First-principles data

- NaCd2Sb5O14 (C2): r²SCAN density 6.47 g/cm³, cohesive energy 4.08 eV/atom
- Sn3CoRb (#194): r2SCAN+rVV10 shear modulus 8 GPa, Young's modulus 22 GPa
- Ni3B (Pnma): r²SCAN net magnetic moment 0.00 μB/atom
- Dy3Pt8Sb4 (P-43m): GGA-PBE formation energy -0.74 eV/atom
- Mn2Ga2Se5 (P-3m1): HSE calculated band gap 0.74 eV
- Rb2O2 (Immm): r²SCAN volume 22.1 Å³/atom
- molybdenum mononitride (MoN) (#166): r²SCAN net magnetic moment 0.00 μB/atom
- MoCoB (Pnma): r2SCAN+rVV10 volume 10.0 Å³/atom; vs measured: volume = 10.39 Å³/atom (diffraction)